r2SCAN+D4 run on WMo2Te6 (space group P-6m2) finished: net magnetic moment μ = 0.00 μB per atom
r2SCAN, of the electrons alone, at long wavelengths run on KMg4(BO3)3 (space group P2/c) finished: real part of the refractive index = 1.515, birefringence = 0.057
r2SCAN run on CoSn2 (space group Fm-3m) finished: volume per atom = 19.3 Å^3/atom; vs measured: CoSn2 (I4/mcm): volume = 18.42 Å³/atom (diffraction)
HSE06+D3 run on LiC5O4N2H3·H2O (space group P1) finished: computed bandgap = 4.22 eV
r2SCAN+rVV10 run on ZrGe (space group Fm-3m) finished: ρ_calc = 6.70 g cm⁻³, energy relative to competing phases = 33 meV/atom, cohesive energy per atom = 5.89 eV/atom, total density of states (TDOS) at EF = 0.20 per eV per atom
a learned potential, harmonic, on a structure that the potential relaxed and DFT didn't run on KTa3O5F6 (space group P-6) finished: lowest zone-center optical phonon frequency (MLIP, imaginary shown as negative) = -19 cm⁻¹, MLIP highest zone-center phonon frequency without the non-analytical correction = 952 cm⁻¹, lowest phonon frequency at cell-doubling wavevectors from a machine-learning potential (negative if imaginary) = -36 cm⁻¹, largest imaginary phonon frequency from a machine-learning potential (given as negative, 0 if none) = -36 cm⁻¹, highest phonon frequency from a machine-learned interatomic potential = 979 cm⁻¹
r2SCAN run on PtSe (space group P4/mbm) finished: computed bandgap = 0.00 eV
r2SCAN run on KPb2Br5 (space group I4/mcm) finished: ε∞ (r2SCAN) = 4.63
r2SCAN run on KNbO2 (space group P63/mmc) finished: net magnetic moment μ = 0.00 μB per atom
r2SCAN+rVV10 run on Li2Hg2Te3 (space group I-4m2) finished: volume per atom = 29.7 Å^3/atom
r2SCAN run on KSnC3Sb (space group P-3m1) finished: line resistivity at 8 nm linewidth and 300 K (square cross-section, r2SCAN) = 25.0 μΩ·cm
PBEsol run on NbNiB2 (space group Pnma) finished: mean linear thermal expansion coefficient at 300 K (full QHA, PBEsol) = 6.4 ppm/°C, proportion of the expansion from γ > 0 modes offset by γ < 0 modes at 300 K in PBEsol = 0.0 %
r2SCAN run on CuIn2Ge2P5 (space group C2) finished: computed bandgap = 0.77 eV
r2SCAN+rVV10 run on BaBiPo2Te (space group P4/nmm) finished: E_form = -0.91 eV/atom
optB86b-vdW run on PdBrF (space group P2/c) finished: volume per atom = 20.6 Å^3/atom
a learned potential, harmonic, on a structure that the potential relaxed and DFT didn't run on LiCa4B3O9 (space group C2) finished: lowest zone-center optical phonon frequency (MLIP, imaginary shown as negative) = -61 cm⁻¹, MLIP highest zone-center phonon frequency without the non-analytical correction = 1310 cm⁻¹, lowest phonon frequency at cell-doubling wavevectors from a machine-learning potential (negative if imaginary) = -72 cm⁻¹, largest imaginary phonon frequency from a machine-learning potential (given as negative, 0 if none) = -77 cm⁻¹, highest phonon frequency from a machine-learned interatomic potential = 1415 cm⁻¹